Task: estimate the r2SCAN result for Li<sub>2</sub>Mn<sub>2</sub>OTe<sub>2</sub> (space group Cmcm).
Answer: density 4.30 g/cm³, energy above competing phases 63 meV/atom and cohesive energy 3.59 eV/atom

Task: estimate the r²SCAN+D4 result for CuBr-V.
Answer: volume 19.9 Å³/atom
In the lab, CuBr (F-43m) shows a volume of 23.09 Å³/atom (diffraction).

Task: estimate the r²SCAN+U result for CrSbF<sub>8</sub> (space group C2/c).
Answer: energy of formation -2.64 eV/atom

Task: estimate the r²SCAN+U result for CrNbF<sub>6</sub> (space group I4/m).
Answer: energy of formation -3.05 eV/atom

Task: estimate the HSE06 result for Sc(HF<sub>2</sub>)F<sub>2</sub> (space group C2/m).
Answer: theoretical least direct gap 9.27 eV

Q: What does PBE give for Nb3CN2 (space group P63/mcm) (compare: mixture)?
A: The volume in PBE is 10.87 Å³ per atom and the formation energy in PBE is -0.917 eV per atom.

Task: estimate the r²SCAN+rVV10 result for calcite LuBO3 (space group R-3c).
Answer: density 6.96 g/cm³, energy above competing phases 21 meV/atom and cohesive energy 7.25 eV/atom
In the lab, LuBO3 (phase not stated) shows a density of 6.9 g/cm³.

Q: What does r²SCAN+rVV10 give for RbNb3O2N4 (space group P-1)?
A: The energy above competing phases is 28 meV/atom.

Q: What does r2SCAN give for BaMn(BO<sub>3</sub>)<sub>2</sub> (space group R-3)?
A: The largest atomic moment is 2.53 μB, the magnetisation is 0.00 T and the lead of parallel spins over the best other order is -1 meV per magnetic atom.

Q: What does r²SCAN+U give for CoP<sub>2</sub>O<sub>6</sub> (space group C2)?
A: The density is 3.06 g/cm³.

Task: estimate the r²SCAN+rVV10 with independent particles and HSE06's gap result for BaPdF6 (space group R-3m) (gap: HSE06, wavelength: 589, thickness: 500).
Answer: electronic permittivity by independent particles 2.98

Task: estimate the HSE06 result for BaBeO<sub>2</sub> (space group I4/mcm).
Answer: theoretical band gap 4.83 eV